Computed values

Within LDA, bcc Fe is found to have an elastic Debye temperature of 554.4 K. In experiments on it, the Debye temperature is 467 K (bulk Fe, approximate value).
ordered CdSe0.75Te0.25 in Pmm2, no. 25 was studied in PBEsol, where its elastic Debye temperature equals 174.2 K.
Ga3PAs2 in Imm2, no. 44 was studied in GFN1-xTB (tight binding), where its elastic Debye temperature equals 306.4 K.
ordered In0.5Al0.5N in P3m1, no. 156 was studied in PBEsol+D3(BJ), where its elastic Debye temperature equals 519.9 K.
GaBNP in P3m1, no. 156 was studied in PBEsol, where its elastic Debye temperature equals 752.1 K.
Within LDA, wurtzite GaN in P6_3mc, no. 186 is found to have an elastic Debye temperature of 627.2 K. When it is measured, the Debye temperature is 653 K (single crystal, from elastic constants, average of measured single-crystal elastic constants).
Within r2SCAN, ordered ZnSe0.75Te0.25 in P3m1, no. 156 is found to have an elastic Debye temperature of 262.1 K.
ordered AlP0.25As0.75 in Amm2, no. 38 was studied in PET-MAD-S 1.6 (machine-learned potential), where its elastic Debye temperature equals 412.3 K.